According to r2SCAN, GaHg<sub>2</sub>CuTe<sub>4</sub> (I-42m, no. 121) (temperature: 300) has a relative weight of four-phonon processes in the scattering of heat-conducting phonons at 300 K (r2SCAN Boltzmann transport) of 25.0 % and a phonon MFP at 50% of cumulative κ<sub>L</sub> at 300 K from the Boltzmann transport equation with r2SCAN of 27.4 nm.
At the r²SCAN+U level, Cu<sub>14</sub>BaO<sub>8</sub> (C2/c, no. 15) shows a formation energy per atom of -0.77 eV per atom.
According to r2SCAN, AlNbO3 (C2/m) has a lattice thermal conductivity along the a axis at 300 K from the Boltzmann transport equation with r2SCAN of 30.00 W/(m·K), a κ<sub>lat</sub>,b (300 K, BTE, r2SCAN) of 67.95 W/(m·K), a κ<sub>L</sub> along c at 300 K (r2SCAN-BTE) of 29.66 W/(m·K), a phonon MFP at 50% of cumulative κ<sub>L</sub> at 300 K from the Boltzmann transport equation with r2SCAN of 85.8 nm, an isotopically pure average lattice thermal conductivity at 300 K (r2SCAN, BTE) of 43.67 W/(m·K) and a relative weight of four-phonon processes in the scattering of heat-conducting phonons at 300 K (r2SCAN Boltzmann transport) of 2.5 %.
At the r2SCAN level, the (31-40) surface of Ba3MgTe2S3 (P63/m) shows a surface energy σ of 0.33 J m⁻².
According to r2SCAN, a (0 0 1)-oriented surface of GaFe<sub>3</sub>Mn (P2<sub>1</sub>/m, no. 11) has a work function Φ of 4.09 eV.
According to HSE06, RbGaSi7P2 (P2_1/m) has a calculated lowest direct bandgap of 1.18 eV, a density of 2.89 g/cm3 and a decomposition energy (negative if stable) of 34 meV atom⁻¹.
According to r2SCAN, FeMn<sub>5</sub>As<sub>4</sub> (P-4m2, no. 115) has a magnetization M of 0.00 μB/atom.
According to HSE06, CdAlAsTe (R3m) has a magnetization M of 0.00 μB/atom.
At the HSE06 level, ordered BaSrAlTa<sub>0.5</sub>Nb<sub>0.5</sub>O<sub>6</sub> (Pmmm, no. 47) shows a volume of 12.2 Å^3/atom.
According to r²SCAN+rVV10, the (20-1) surface of CsTl3Sn4S6 (P21) has a surface energy σ of 0.32 J m⁻².
At the r2SCAN level, RbTeO3 (Cc) shows a magnetization M of 0.00 μB/atom.
According to HSE06, NHF6 (R3m) has a calculated band gap of 5.14 eV.
According to HSE06, ordered Na<sub>0.5</sub>Li<sub>0.5</sub>BaBS<sub>3</sub> (P2<sub>1</sub>/c, no. 14) has a formation energy per atom of -1.39 eV per atom.
At the r2SCAN level, the (11-20) surface of AlOF (P-6m2) shows an ionization potential of 8.77 eV.
According to r2SCAN, HfSi (Cmcm, no. 63) has a volume of 16.9 Å^3/atom. Experiment gives HfSi (Pnma) a volume of 16.97 Å³/atom (diffraction).
At the r2SCAN level, PtCo<sub>2</sub> (Cmcm, no. 63) shows a G-modulus of 93 GPa and a tensile modulus of 246 GPa.
According to HSE06, GeRuS (Pmn21) has a N<sub>v</sub>*K* (electrons, HSE06) of 1.3, a HSE06 electron effective mass along the lightest direction of 0.43 m0, a HSE06 electron effective mass along the heaviest direction of 1.97 m0, a HSE06 minimum direct CB1–CB2 splitting near the CBM of 0.46 eV, an assured electron Fermi-surface complexity factor N<sub>v</sub>*K* at the HSE06 level of 1.3 and an assured DOS mass m<sub>d</sub>* for electrons from HSE06 of 0.86 m0.
According to r2SCAN, HBO<sub>2</sub> (C2, no. 5) has a K<sub>0</sub> of 75 GPa.
According to r2SCAN, Ba2Zr7O16 (R-3) has a G-modulus of 86 GPa and a tensile modulus of 224 GPa.
At the r²SCAN+U level, WNbO<sub>5</sub> (C2/c, no. 15) shows a formation energy per atom of -2.53 eV per atom.
At the r2SCAN level, the (010) surface of SrIn (Fdd2) shows a work function Φ of 2.42 eV.
At the r2SCAN level, Ti<sub>5</sub>HfN<sub>6</sub> (C2/m, no. 12) shows a phonon-limited resistivity at 300 K along the most conductive direction (r2SCAN) of 22.16 uOhm cm.
According to r²SCAN+U, FeOF (Pmn21) has a magnetization M of 0.00 μB/atom.
At the HSE06 level, GaSbO<sub>4</sub> (Cmmm, no. 65) (temperature: 300) shows a component of the lattice thermal conductivity tensor along c at 300 K (DFT-HSE06, BTE) of 44.88 W/(m·K).